Calculated properties

- Mg2CdZnSe4 in Cm, -1.6% biaxial strain in the (001) plane: PBEsol+D3(BJ) theoretical band gap 1.4 eV
- CsCl-type ScCo: hybrid DFT (HSE06) magnetic moment 0.2 μB/atom
- orthorhombic CrWSi4 in F222, #22: HSEsol volume 12 Å³/atom
- orthorhombic VWAgPt in Pmmm, #47: PBEsol+DMFT theoretical band gap 0.0 eV
- trigonal ZrTiSnS6 in P3m1, #156, +2% uniaxial strain along [11-20], other dimensions held: rVV10 energy relative to the unstrained cell 3.405 meV/atom, uniaxial stress, positive in tension 2.406 GPa
- ZnHgS2 in P-4m2: DFT (r2SCAN) volume 23 Å³/atom
- cubic Al2ScZn in F-43m, #216, on the lattice of Mg2ScZn: DFT (r2SCAN) Drude plasma energy (mean over directions) 6.745 eV, resistivity times mean free path, ρλ (mean over directions) 8.199 10⁻¹⁶ Ω m²
- CrGeF6 in P-1, on the lattice of CuGeF6: DFT (PBEsol) mean distance to the nearest neighbour 1.833 Å, mean distance from the Cr site to its 4 nearest neighbours 1.970 Å
- trigonal Al3PSb2 in P3m1, #156, on the lattice of Ga3PSb2: DFT (r2SCAN) mean distance to the nearest neighbour 2.518 Å, mean distance from the Al site to its 4 nearest neighbours 2.565 Å
- AuIn2 in Fm-3m, -1.6% uniaxial strain along [111]: PBEsol+SOC (remark: without LO-TO splitting) highest zone-center phonon 128 cm-1
- rhombohedral MgZn4S4Se in R3m, #160: HISS theoretical smallest direct gap 3.427 eV
- CuGaS2 in P-4m2, on the lattice of CuGaSe2: DFT (r2SCAN) (remark: without LO-TO splitting) highest zone-center phonon 279 cm-1 [measured: unstrained CuGaS2 (chalcopyrite, I-42d): highest zone-centre phonon 372 cm⁻¹ (Raman spectroscopy)]